ferroelectric LN(11-20) slab, 7.8 Å film / PBE / ionisation energy: 7.19 eV
c-boron nitride / HSE06 / calculated maximum gap around the Fermi energy: 5.779 eV / calculated highest occupied to lowest unoccupied eigenvalue gap: 5.779 eV; vs measured: band gap 6.4 eV (cubic)
cesium hexachloroiridate(111) slab in Fm-3m, no. 225, 11.7 Å film / PBE / magnetization M: 0.11 Bohr magnetons per atom
CuRu₃ in Pm-3m, no. 221 / PBEsol / electronic DOS in a window of about ±0.4 eV centered on the Fermi energy: 1.462 states/eV per atom / spin polarization around the Fermi energy: 4.36 % / G_VRH: 115.4 GPa / Hill-averaged Young's modulus: 304.8 GPa / highest Gamma-point phonon wavenumber of the calculated cell: 222.4 cm⁻¹ / maximum site-projected spin moment: 0.421 μB
cadmium germanium phosphide chalcopyrite(110) slab, 8.1 Å film / r²SCAN / ionisation energy: 5.56 eV
VCoSi, film with its surfaces parallel to the (110) planes, about 12 Å thick (on the ordered crystal's own axes), with Ti for the outermost Si / LDA / magnetization M: 0.00 Bohr magnetons per atom
fluorite-type PtSn₂(111) slab, 15.1 Å film / MS2 (remark: doubtful: it includes the strain energy of another functional's geometry) / surface energy: 0.73 J m⁻²
AgCd, (11-20) film, about 8 Å thick, with Cu for the outermost Ag / revPBE / work function: 3.50 eV
AgAl(11-20) slab in P-6m2, no. 187, 8.9 Å film / PBE / work function: 4.08 eV
Pb4S2SeTe in R3m / PET-OMAD-S (machine-learned potential) / E_form: -0.49 eV per atom
graphite (carbon) in P6₃/mmc, no. 194, 2D sheet, 1 layer / rVV10 (remark: doubtful) / work function: 4.29 eV; vs measured: C (graphene monolayer, P63/mmc): work function 4.65 eV (monolayer, ultraviolet photoemission spectroscopy)
Ti₂TaPd₃Ge₃ in Amm2, no. 38 / LDA / electronic DOS in a window of about ±0.4 eV centered on the Fermi energy: 0.589 states/eV per atom
Ta₂WCo₉(0001) slab in R-3m, no. 166, 18.4 Å film / PBE / work function: 4.88 eV
LaPb₃ in P4/mmm, no. 123, neutral point defect Laᵢ, under +1% of biaxial strain in the (001) plane, 32-atom cell, La-rich / SevenNet-l3i5 (machine-learned potential) / defect formation enthalpy ΔH_f: 0.89 eV
Nb₅VN₃(010) slab in Cm, no. 8, 13.7 Å film / PET-OMat-S (machine-learned potential) / surface energy: 2.40 J m⁻²
B2 TiRu(110) slab, 8.6 Å film / PBEsol / work function: 4.66 eV